Simulation summary

When Al substituting for Zn in MgZnSiO4 in Imma (1 in 4) is calculated with DFT-PBEsol, the cell parameter a is 5.729 angstrom, the b is 5.792 angstrom, the lattice constant c is 8.114 angstrom, the avg. dopant–NN distance (6 neighbors) is 1.956 angstrom and the relative change in volume per atom is 0.580 %.
When Zn4GeSiO8 in I-4 is calculated with DFT-PBEsol, the cell parameter a is 7.084 angstrom and the lattice constant c is 6.553 angstrom.
When B substituting for C (site 1 of 7) in 21R-SiC in R3m (4.76% B) is calculated with DFT-PBE, the cell parameter a is 3.103 angstrom, the lattice constant c is 53.44 angstrom, the avg. dopant–NN distance (4 neighbors) is 1.951 angstrom and the relative change in volume per atom is 1.072 %.
When C$_3$Ge$_2$Si$_4$Sn in Cm is calculated with DFT (LDA), the cell parameter a is 5.975 angstrom, the b is 3.449 angstrom and the lattice constant c is 14.63 angstrom.
We ran DFT (r2SCAN) on AlAs$_2$Ga$_2$Sb in P3m1 and found that its cell parameter a is 4.121 angstrom, its lattice constant c is 10.12 angstrom, its ρ is 4.888 g/cm3, its mean nearest-neighbour (NN) spacing is 2.485 angstrom and its minimum atomic pair distance r$_{min}$ is 2.447 angstrom.
We ran DFT (r2SCAN) on a Na$_{\mathrm{K}}$ center in potassium tetrachloropalladate in P4/mmm (sublattice concentration 1/8) and found that its cell parameter a is 7.041 angstrom, its lattice constant c is 4.035 angstrom, its avg. dopant–NN distance (8 neighbors) is 3.098 angstrom and its relative change in volume per atom is -2.218 %.
We ran PBE+D3(BJ) on ordered AlTe$_{0.5}$Se$_{0.5}$ in R3m and found that its cell parameter a is 3.899 angstrom, its lattice constant c is 24.89 angstrom, its ρ is 3.961 g/cm3, its mean nearest-neighbour (NN) spacing is 2.549 angstrom and its mean nearest-neighbour (NN) distance of aluminum for a coordination number of 4 is 2.565 angstrom.
When orthorhombic tridymite (silica) in C222$_1$ is calculated with DFT-PBEsol, the cell parameter a is 5.000 angstrom, the b is 8.881 angstrom and the lattice constant c is 8.310 angstrom. Experimentally, SiO2 (C2221) has a = 5.034, b = 8.755, c = 8.212 Å (diffraction, on the paper's own axes).